As measured, unstrained SiC (R3m) has a volume of 10.36 Å³/atom (diffraction).
Task: estimate the SCAN result for silicon carbide (P4<sub>2</sub>/mnm) (-1.6% (001) biaxial strain).
Answer: volume 10.4 Å³/atom

Task: estimate the r2SCAN+D3(BJ) result for lead tetrachloride (C2/c) (under 4.5 GPa pressure).
Answer: frequency of the lowest Γ-point optical mode (negative values denote imaginary frequencies) 40.96 1/cm